{"compound": "CdSnO3", "space_group": "R32", "system": "-1.5% biaxial strain in the (0001) plane", "method": "HSE06", "calculated smallest direct gap [eV]": 2.202, "measured": "unstrained CdSnO3 (Pnma): optical gap = 3.0 eV (at an unstated temperature)"}
{"compound": "Cu2PbO2", "space_group": "I41/amd", "method": "mBJ", "calculated smallest direct gap [eV]": 1.018, "measured": "Cu2PbO2 (C2/c): band gap = 1.7 eV (powder, optical measurement)"}
{"compound": "LaSn2TaO6", "space_group": "C2/m", "method": "HSE06@PBE", "calculated smallest direct gap [eV]": 3.017}
{"compound": "In4NPAs2", "space_group": "I-4", "method": "LAK", "calculated smallest direct gap [eV]": 0.267}